Simulation summary

Crystal, Symmetry, Case, Method, Remark, Result, experimental value
SnTi₂O (tin titanium oxide), Cmmm, -, HSE06, -, theoretical bandgap energy 0.00 eV, -
SrCu4In, F-43m, -, HSE06, -, theoretical bandgap energy 0.00 eV, -
ZrMoS₂Te₂, P3m1, -, LDA, -, heat of formation -0.84 eV atom⁻¹, -
Hf5Mg, P4/mmm, -, HSE06, -, volume 22.8 Å³/atom, -
TiMo₃CN₃, P3m1, -, SevenNet-l3i5 (machine-learned potential), -, volume 10.2 Å³/atom, -
Y₂SiS, R-3m, -, r²SCAN+SOC, -, heat of formation -1.61 eV atom⁻¹, -
Au₂CuZn₄ intermetallic, R-3m, -, PET-MAD-S 1.6 (machine-learned potential), -, volume 15.9 Å³/atom, -
Hf₂GaN (hafnium gallium nitride), P6₃/mmc, -, r2SCAN, -, volume 15.4 Å³/atom, -
β-GaS, P63/mmc, "+3% uniaxial strain along [11-20], other dimensions held", r²SCAN+D3(BJ), -, lowest zone-centre optic mode frequency (negative when imaginary) 18.31 cm-1, -
half-Heusler TiIrAs, -, +1% (001) biaxial strain, PET-OMAD-S+D3(BJ) (machine-learned potential), -, "energy relative to the unstrained structure 1.757 meV atom⁻¹; average in-plane normal stress (+ tensile, − compressive) 1.773 GPa", -
In₂GaN₂As, P3m1, -, vdW-DF-C09, -, volume 18.1 Å³/atom, -
palladium monoselenide, P4₂/mmc, pressure: 1.5 GPa, LDA, -, volume 20.5 Å³/atom, "PdSe (P42/mbc) at ambient pressure: volume 19.50 Å³/atom (153 K, diffraction)"
MgPt₂In intermetallic, P4/mmm, -, PET-MAD-S 1.6 (machine-learned potential), -, lowest zone-centre optic mode frequency (negative when imaginary) 83.03 cm-1, -
dititanium nitride, P-3m1, [11-20]–[1-100] shear strain: +2.4%, HSE06, -, theoretical bandgap energy 0.00 eV, -
Au5Sn2, P4/mmm, -, LDA, doubtful: it includes the strain energy of another functional's geometry, heat of formation -0.02 eV atom⁻¹, -
LiRh₂Sn intermetallic, Fm-3m, -, PET-OMat-S (machine-learned potential), without LO-TO splitting, ω_max(Γ) 381 cm-1, -
HfPd6Zn, P4/mmm, +1.5% biaxial strain in the (001) plane, PBEsol, -, volume 15.0 Å³/atom, -
Al₂S₂Se, Imm2, -, PBEsol, doubtful, average ε_∞ 5.543; n_∞ (orientational average) 2.354, -
MnCo2Sn, Fm-3m, -, revTPSS, -, net magnetic moment μ 1.26 Bohr magnetons per atom, saturation moment per atom 1.27 μB (saturation magnetisation)
AuHg₂AlS₄ (gold mercury aluminum sulfide), I-42m, -, r2SCAN, -, lowest zone-centre optic mode frequency (negative when imaginary) -35.32 cm-1, -
SrCa₂LaNi intermetallic, P4/mmm, -, HSE06, -, volume 37.0 Å³/atom, -
ZnN6, C2, -, r2SCAN, without LO-TO splitting, ω_max(Γ) 2233 cm-1, -
Mg₂BN₂Cl, C2/c, -, r2SCAN, -, volume 14.9 Å³/atom, Mg2BN2Cl (Pbca): volume 14.26 Å³/atom (diffraction)
PbCd₃Se₂S₂, C2, [001]–[010] shear strain: +1.5%, MS-B86bl, -, theoretical minimum direct band gap 2.145 eV, -
Ca2AgCd, P4/mmm, -, LDA, doubtful, average electron speed at the Fermi level 5.246 10⁵ m/s, -
Hf₃GeSn₂, P3m1, -, MVS, -, theoretical bandgap energy 0.00 eV, -
Ag₄SiGeSe₆, Cm, -, MACE-MPA-0 (machine-learned potential), -, heat of formation -0.23 eV atom⁻¹, -
Sr₂Bi₂O₇ (strontium bismuth oxide), Imma, -1% (010) biaxial strain, r²SCAN+D4, -, volume 14.9 Å³/atom, -
AgAl₇ intermetallic, P2/m, -, PBEsol, -, lowest zone-centre optic mode frequency (negative when imaginary) 71.40 cm-1; EPC constant λ 0.442; mean free path of electrons at 300 K 13.34 nm, -
CaZn₂Si (calcium zinc silicide), R-3m, -, PBEsol, -, elastic Debye temperature θ_D 313.0 K, -
tellurium(VI) oxide, R-3c, pressure: 8 GPa, PBEsol, -, volume 10.9 Å³/atom, TeO3 (R-3c) at ambient pressure: volume 11.35 Å³/atom (diffraction)
KAgTl₂O₂ (potassium silver thallium oxide), Cm, -, MACE-MPA-0 (machine-learned potential), -, volume 23.6 Å³/atom, -